Crystal, Space group, Theory, Result, measured
olivine-type Tm2ZnS4, -, PBE0, a 13.325 Å; b-axis length 7.759 Å; c lattice constant 6.272 Å, "a = 13.308, b = 7.769, c = 6.285 Å (diffraction, on the paper's own axes)"
C15 PrPt2, -, HSE06+D3, ΔH_f -1.18 eV atom⁻¹, -
CdCl2-type CoCl2, R-3m, PBEsol, ion-clamped dielectric constant 11.5, -
cotunnite-type CaH2, Pnma, AM05, calculated E_gap 2.81 eV, -